{"compound": "PdNiIn2", "space_group": "P2_1/m", "method": "PBE", "V/N [A^3/atom]": 18}
{"compound": "MgCdHf2O6", "space_group": "Pmn2_1", "method": "PET-OMAD-S (machine-learned potential)", "wavenumber of the lowest-lying optical phonon at the Brillouin zone centre (negative if imaginary) [cm⁻¹]": -88.20}
{"compound": "TiAl3-type NbGa3", "observed": "volume 15.65 Å³/atom (293 K, diffraction)", "method": "PBE", "V/N [A^3/atom]": 16}
{"compound": "MgCoO2", "space_group": "Pmc2_1", "system": "-2.25% isotropic strain within the (001) plane", "method": "revPBE", "maximum local spin moment [Bohr magnetons]": 2.250}
{"compound": "FePtNi2", "space_group": "Pmma", "system": "+1.5% isotropic strain within the (100) plane", "method": "LAK", "DOS near E_F (about ±0.2 eV) [states/eV per atom]": 0.491, "spin polarization near E_F [%]": -55.69, "maximum local spin moment [Bohr magnetons]": 3.389}
{"compound": "SnZnS2", "space_group": "Pm", "method": "LDA", "remark": "without LO-TO splitting", "ω_max(Γ) [cm⁻¹]": 337}
{"compound": "Bi2TiAlO6", "space_group": "R3", "method": "MACE-MPA-0 (machine-learned potential)", "wavenumber of the lowest-lying optical phonon at the Brillouin zone centre (negative if imaginary) [cm⁻¹]": 72.39}
{"compound": "CdO", "space_group": "P63/mmc", "observed": "CdO (Fm-3m): density 8.15 g/cm³ (293 K, crystalline)", "method": "PBE+D3(BJ)", "D_calc [g/cm³]": 5.801, "mean nearest-neighbor separation [Å]": 2.116, "a [Å]": 3.665, "lattice parameter c [Å]": 6.318, "minimum pair distance r_min around Cd sites [Å]": 2.116}
{"compound": "AgAuSe", "space_group": "P6_3/mmc", "method": "PET-MAD-S 1.6 (machine-learned potential)", "remark": "doubtful: it relaxed to a cell whose proportions differ from the given one's by over 8%", "E_f [eV/atom]": 0.1}
{"compound": "cubic strontium titanium oxide", "system": "uniaxial [110] strain of +2.4%, laterally clamped", "observed": "unstrained SrTiO3 (Pm-3m): smallest direct gap 3.74 eV (photoelectrolysis quantum efficiency)", "method": "HSE06", "calculated E_g^dir [eV]": 3.546}
{"compound": "In3GaO6", "space_group": "R3", "method": "LDA", "calculated energy gap [eV]": 1.5}
{"compound": "LuIn2Ga", "space_group": "P4/mmm", "method": "SevenNet-0 (machine-learned potential)", "bulk modulus B_0 [GPa]": 53}